HSEsol predicts that monoclinic Sn3CaO7 (#9) has a theoretical minimum vertical gap between the valence and conduction bands of 2.83 eV, a theoretical electronic band gap Eg with SOC included of 2.83 eV, a theoretical density of 6.44 g/cm3 and a ΔE vs. competing phases of 98 meV/atom.
HSE06 gives SrTa2As2O9 (R-3m) a theoretical minimum vertical gap between the valence and conduction bands of 4.65 eV and a theoretical electronic band gap Eg with SOC included of 4.56 eV.
HSE06 gives BiZrO4 (P-1) a theoretical minimum vertical gap between the valence and conduction bands of 2.51 eV, a theoretical electronic band gap Eg with SOC included of 2.51 eV, a theoretical density of 7.64 g/cm3 and a ΔE vs. competing phases of 57 meV/atom.
HSE06 gives InGaTe3 (Cc) a theoretical minimum vertical gap between the valence and conduction bands of 1.35 eV.
HSE06 gives HfNH (Pnma) a theoretical minimum vertical gap between the valence and conduction bands of 3.08 eV.
r2SCAN gives orthorhombic TiLuGd2O5N (#36) a theoretical minimum vertical gap between the valence and conduction bands of 3.44 eV.
HSE06 predicts that RbHfAsSe (R3m) has a theoretical minimum vertical gap between the valence and conduction bands of 2.00 eV and a theoretical electronic band gap Eg with SOC included of 0.96 eV.
HSE06 gives cubic Ac2Ce2O7 (#227) a theoretical minimum vertical gap between the valence and conduction bands of 4.12 eV.
Experimentally, SiO2 (P42/mnm) has an optical gap of 8.75 eV (single crystal, 290 K, optical absorption threshold). HSE06 predicts that SiO2 (I-42d) has a theoretical minimum vertical gap between the valence and conduction bands of 7.72 eV.
HSE06 predicts that Be2SiS2Br4 (Fdd2) has a theoretical minimum vertical gap between the valence and conduction bands of 4.83 eV.
r2SCAN predicts that orthorhombic ReBiO5 (#19) has a theoretical minimum vertical gap between the valence and conduction bands of 2.92 eV.
Experiment gives GeS (Pnma) a smallest direct gap of 1.59 eV (single crystal, 295 K, photoreflectance). Experiment gives GeS (amorphous) a density of 3.31 g/cm³ (red-brown form, specific gravity). Experiment gives GeS (phase not stated) a band gap of 1.65 eV (indirect, bulk). HSE06+D3 predicts that hexagonal germanium(II) sulfide (GeS) (#186) has a theoretical minimum vertical gap between the valence and conduction bands of 2.48 eV, a theoretical electronic band gap Eg with SOC included of 1.86 eV, a theoretical density of 3.32 g/cm3 and a ΔE vs. competing phases of 145 meV/atom.
r2SCAN+rVV10 predicts that tetragonal ordered Mg0.5Hg0.5SnAs2 (#82) has a theoretical minimum vertical gap between the valence and conduction bands of 0.17 eV.
Experiment gives BiSbTeSe2 (alloy, R-3m) a band gap of 0.26 eV (5 K, onset of infrared transmittance). HSE06 gives BiSbTeSe2 (R3m) a theoretical minimum vertical gap between the valence and conduction bands of 0.73 eV.
HSE06 gives orthorhombic HfRaS3 (#62) a theoretical minimum vertical gap between the valence and conduction bands of 1.82 eV.
HSE06 predicts that tetragonal ordered Mg0.25Hg0.5Cd0.25Te (#121) has a theoretical minimum vertical gap between the valence and conduction bands of 1.11 eV.
HSE06 predicts that CuZn2NiS4 (I-42m) has a theoretical minimum vertical gap between the valence and conduction bands of 0.82 eV.
HSEsol predicts that cubic ordered Cd0.75Zn0.25Te (#215) has a theoretical minimum vertical gap between the valence and conduction bands of 1.64 eV, a theoretical density of 5.85 g/cm3 and a ΔE vs. competing phases of 7 meV/atom.
HSE06 predicts that hexagonal ordered WTe0.5Se1.5 (#187) has a theoretical minimum vertical gap between the valence and conduction bands of 1.08 eV and a theoretical electronic band gap Eg with SOC included of 0.76 eV.
HSE06 predicts that triclinic Ir8In7K15O30 (#2) has a theoretical minimum vertical gap between the valence and conduction bands of 2.91 eV and a theoretical electronic band gap Eg with SOC included of 2.64 eV.
HSE06 predicts that orthorhombic lead aluminate (PbAl2O4) (#40) has a theoretical minimum vertical gap between the valence and conduction bands of 5.27 eV and a theoretical electronic band gap Eg with SOC included of 5.01 eV.
HSE06 gives hexagonal SnCuY3S7 (#173) a theoretical minimum vertical gap between the valence and conduction bands of 2.55 eV and a theoretical electronic band gap Eg with SOC included of 2.55 eV.
HSE06 gives H-lanthanum orthoborate a theoretical minimum vertical gap between the valence and conduction bands of 6.55 eV.
HSE06 predicts that hexagonal HfBaSi3S9 (#188) has a theoretical minimum vertical gap between the valence and conduction bands of 2.71 eV and a theoretical electronic band gap Eg with SOC included of 2.54 eV.
HSE06 gives BeAlVO4 (P4122) a theoretical minimum vertical gap between the valence and conduction bands of 1.81 eV.
When ZrO2 (monoclinic, P21/c) is measured, the smallest direct gap is 5.3 eV (electron energy loss spectroscopy) and the band gap is 5.83 eV (direct). HSE06 gives ZrO2 (P-3m1) a theoretical minimum vertical gap between the valence and conduction bands of 6.05 eV and a theoretical electronic band gap Eg with SOC included of 5.53 eV.
HSE06 gives LiAlTe2 (I-42d) a theoretical minimum vertical gap between the valence and conduction bands of 3.08 eV.
HSE06 predicts that orthorhombic SrPoO3 (#33) has a theoretical minimum vertical gap between the valence and conduction bands of 3.51 eV.
Experiment gives Nb2O5 (amorphous) a band gap of 3.4 eV. Experiment gives Nb2O5 (orthorhombic, Pbam) a band gap of 3.5 eV. Experiment gives Nb2O5 (phase not stated) a density of 4.47 g/cm³ (given as specific gravity). HSE06 predicts that Nb2O5 (Pmmn) has a theoretical minimum vertical gap between the valence and conduction bands of 4.62 eV, a theoretical electronic band gap Eg with SOC included of 3.88 eV, a theoretical density of 4.53 g/cm3 and a ΔE vs. competing phases of -73 meV/atom.
HSE06 gives trigonal RbNa2InP2O8 (#147) a theoretical minimum vertical gap between the valence and conduction bands of 6.01 eV.
HSE06 gives zircon-type tantalum orthoborate a theoretical minimum vertical gap between the valence and conduction bands of 5.29 eV.
r2SCAN+rVV10 gives trigonal Be2BaSb2 (#164) a theoretical minimum vertical gap between the valence and conduction bands of 0.65 eV.